Simulation summary

Within DFT (LDA), ZrPtSi2 (space group R-3m, no. 166) is found to have a lowest optical phonon at the zone centre (negative if imaginary) of 135.0 cm⁻¹. ordered SnSe0.5Te0.5 (space group R-3m, no. 166) (at the lattice parameters of Pb2SeTe) was studied in DFT-PBEsol, where its lowest optical phonon at the zone centre (negative if imaginary) equals -54.09 cm⁻¹. KRhSe2 (space group R-3m, no. 166) was studied in PET-OMat-S (machine-learned potential), where its lowest optical phonon at the zone centre (negative if imaginary) equals 94.85 cm⁻¹, its mean lattice thermal conductivity at 300 K equals 4.199 W/(m K), its lattice thermal conductivity across the c axis at 300 K equals 5.511 W/(m K), its lattice thermal conductivity along the c axis at 300 K equals 1.573 W/(m K) and its mean lattice thermal conductivity at 300 K with a single isotope of each element equals 4.264 W/(m K). Within MACE-MPA-0 (machine-learned potential), K2LiSb (space group F-43m, no. 216) is found to have a lowest optical phonon at the zone centre (negative if imaginary) of 99.18 cm⁻¹. Within DFT-PBEsol, MgWPt2 (space group P4/mmm) is found to have a lowest optical phonon at the zone centre (negative if imaginary) of 95.83 cm⁻¹, a resistivity from phonons at 300 K (in the basal plane) of 12.48 μΩ cm, a resistivity from phonons at 300 K (along c) of 15.37 μΩ cm, an electron-phonon coupling constant λ of 0.367 and an electrons' mean free path at 300 K of 9.421 nm. Within DFT-PBEsol, cadmium oxide (space group R3m, no. 160) (+1% [0001] uniaxial strain) is found to have a lowest optical phonon at the zone centre (negative if imaginary) of 43.40 cm⁻¹. Within DFT (r2SCAN), RbCuTe (space group P-6m2, no. 187) is found to have a lowest optical phonon at the zone centre (negative if imaginary) of 73.30 cm⁻¹, a mean lattice thermal conductivity at 300 K of 2.691 W/(m K), a lattice thermal conductivity across the c axis at 300 K of 3.307 W/(m K), a lattice thermal conductivity along the c axis at 300 K of 1.459 W/(m K) and a mean lattice thermal conductivity at 300 K with a single isotope of each element of 2.727 W/(m K). Within DFT-PBEsol, cristobalite-type germanium dioxide (space group P41212, no. 92) (+2.25% [100] uniaxial strain) is found to have a lowest optical phonon at the zone centre (negative if imaginary) of 66.99 cm⁻¹, a mean electronic relative permittivity of 2.953 and a long-wavelength refractive index (mean over directions) of 1.718. In the lab, unstrained GeO2 (P42/mnm) shows an electronic permittivity of 4.4 (along c). In the lab, unstrained GeO2 (amorphous) shows a refractive index of 1.607 (at 589 nm). thallium(I) selenide (space group P-3m1, no. 164) was studied in HSE03, where its lowest optical phonon at the zone centre (negative if imaginary) equals 44.72 cm⁻¹. ordered Ba0.5Ca0.5S (space group R-3m, no. 166) ((0001) plane strained biaxially by +1.6%, remaining dimensions unchanged) was studied in DFT (r2SCAN), where its lowest optical phonon at the zone centre (negative if imaginary) equals 101.3 cm⁻¹. Within DFT-PBEsol, ordered Sn0.4Si0.2Ge0.4 (space group R3m, no. 160) (at 4 GPa) is found to have a lowest optical phonon at the zone centre (negative if imaginary) of 23.36 cm⁻¹. Within hybrid DFT (HSE06), orthorhombic perovskite magnesium titanate is found to have a lowest optical phonon at the zone centre (negative if imaginary) of -142.3 cm⁻¹. Within DFT (r2SCAN), HfZrO (space group P3m1) is found to have a lowest optical phonon at the zone centre (negative if imaginary) of 111.0 cm⁻¹. Within PET-OMat-S (machine-learned potential), ordered MgScMo0.5W0.5O4 (space group C2/m, no. 12) (-1.5% [010] uniaxial strain) (remark: not the ground state; doubtful: it relaxed to a cell whose proportions differ from the given one's by over 8%) is found to have a lowest optical phonon at the zone centre (negative if imaginary) of 120.3 cm⁻¹. Within DFT (r2SCAN), SnGeCO6 (space group P312) is found to have a lowest optical phonon at the zone centre (negative if imaginary) of -506.1 cm⁻¹. Pb2MgSnTe4 (space group R3m) (-2% biaxial strain in the (11-20) plane) was studied in DFT (r2SCAN), where its lowest optical phonon at the zone centre (negative if imaginary) equals 28.56 cm⁻¹. Ga2Al2N3As (space group P3m1, no. 156) (under biaxial strain of +2% in the (0001) plane) was studied in DFT (r2SCAN), where its lowest optical phonon at the zone centre (negative if imaginary) equals 68.84 cm⁻¹. Within HSE06+D3(BJ), TiSnS3Se (space group Pm, no. 6) is found to have a lowest optical phonon at the zone centre (negative if imaginary) of -62.23 cm⁻¹. Within hybrid DFT (HSE06), SrBi2O6 (space group P-31m) is found to have a lowest optical phonon at the zone centre (negative if imaginary) of 88.18 cm⁻¹. Within DFT-PBEsol, barium thioaluminate (space group I422, no. 97) is found to have a lowest optical phonon at the zone centre (negative if imaginary) of 45.62 cm⁻¹, a mean electronic relative permittivity of 4.657, a long-wavelength refractive index (mean over directions) of 2.158 and a birefringence (extraordinary less ordinary index) of 0.086. Within rVV10, PoCl (space group C2/m) (+2.25% biaxial strain in the (001) plane, other dimensions held) is found to have a lowest optical phonon at the zone centre (negative if imaginary) of 28.92 cm⁻¹. Within PET-OMAD-S (machine-learned potential), ordered Ga1.5Al0.5NP (space group Cmm2, no. 35) is found to have a lowest optical phonon at the zone centre (negative if imaginary) of 123.4 cm⁻¹. Within DFT-PBEsol, BaSrMgWO6 (space group F-43m, no. 216) is found to have a lowest optical phonon at the zone centre (negative if imaginary) of -61.05 cm⁻¹. RbGeH3 (space group R3m) was studied in DFT (r2SCAN), where its lowest optical phonon at the zone centre (negative if imaginary) equals 40.70 cm⁻¹. Ti2VC3 (space group P-3m1, no. 164) was studied in DFT-PBEsol, where its lowest optical phonon at the zone centre (negative if imaginary) equals 196.8 cm⁻¹, its resistivity from phonons at 300 K (in the basal plane) equals 29.85 μΩ cm, its resistivity from phonons at 300 K (along c) equals 23.90 μΩ cm, its electron-phonon coupling constant λ equals 0.465 and its electrons' mean free path at 300 K equals 5.210 nm. Within PET-OMat-S (machine-learned potential), BeZn2 (space group I4/mmm, no. 139) is found to have a lowest optical phonon at the zone centre (negative if imaginary) of 93.25 cm⁻¹. Within PET-OMAD-S (machine-learned potential), Ti5Cu3 (space group Im-3m) is found to have a lowest optical phonon at the zone centre (negative if imaginary) of -61.69 cm⁻¹. Within PET-MAD-S 1.6+D3(BJ) (machine-learned potential), ordered Cd0.75Hg0.25S0.25Te0.75 (space group P3m1, no. 156) is found to have a lowest optical phonon at the zone centre (negative if imaginary) of 17.46 cm⁻¹, a mean lattice thermal conductivity at 300 K of 1.327 W/(m K), a lattice thermal conductivity across the c axis at 300 K of 1.421 W/(m K), a lattice thermal conductivity along the c axis at 300 K of 1.139 W/(m K) and a mean lattice thermal conductivity at 300 K with a single isotope of each element of 1.335 W/(m K). Within DFT-PBEsol, Ti3Mo2Ni (space group P4/mmm) is found to have a lowest optical phonon at the zone centre (negative if imaginary) of 78.71 cm⁻¹, a resistivity from phonons at 300 K (in the basal plane) of 25.35 μΩ cm, a resistivity from phonons at 300 K (along c) of 44.54 μΩ cm, an electron-phonon coupling constant λ of 0.729 and an electrons' mean free path at 300 K of 2.861 nm. Within DFT (r2SCAN), PtCd3 (space group C2/m, no. 12) is found to have a lowest optical phonon at the zone centre (negative if imaginary) of 32.67 cm⁻¹. ordered Cd0.4Zn0.6S0.4Te0.6 (space group R3m, no. 160) was studied in DFT-PBEsol, where its lowest optical phonon at the zone centre (negative if imaginary) equals 24.48 cm⁻¹. Within DFT-PBEsol, 2H-CuAlO2 (space group P63/mmc) (-1.2% biaxial strain in the (11-20) plane) is found to have a lowest optical phonon at the zone centre (negative if imaginary) of 67.75 cm⁻¹, a mean electronic relative permittivity of 5.742 and a long-wavelength refractive index (mean over directions) of 2.396. In the lab, unstrained CuAlO2 (R-3m) shows an electronic permittivity of 3.6 (single crystal, along c, refractive index from interference fringes).